Calculated properties

1. GeNaSb (No. 186): DFT-PBEsol V/N 27.3 Å3/atom
2. FeLa₂ScSe₆ (No. 225): CHGNet 0.3.0 (machine-learned potential) V/N 23.2 Å3/atom
3. LaAs2O4I (P4/mmm): DFT-r2SCAN V/N 16.6 Å3/atom
4. TaIr3Al2 (P4/mmm): AM05 N(E) within ~0.2 eV of E_F 0.271 states/eV per atom
5. AgNbO₃ (silver niobium oxide) (No. 12): DFT-PBEsol energy at which optical absorption first reaches 10 per micrometre 2.673 eV, reflectivity at 589 nm 21.94 %, real refractive index (589 nm) 2.762, k (589 nm) 0.015, real refractive index (193 nm) 2.043, k (193 nm) 1.066
6. CCdMnSc₂ (No. 123): PBEsol+SOC N(E) within ~0.4 eV of E_F 0.640 states/eV per atom, max. atomic spin moment m_s 2.586 Bohr magnetons, largest magnitude of the atomic orbital moment μ_L 0.022 Bohr magnetons
7. Pd₂Si₂U (No. 139): DFT-r2SCAN N(E) within ~0.4 eV of E_F 1.123 states/eV per atom, max. atomic spin moment m_s 2.239 Bohr magnetons; vs expt.: ordered moment = 2.2 μB (for U, give or take 0.1, at 5 K, by neutron diffraction, on a single crystal)
8. Ag₃BiKRb₂Sb (No. 160): DFT-r2SCAN calculated E_g (direct) 1.623 eV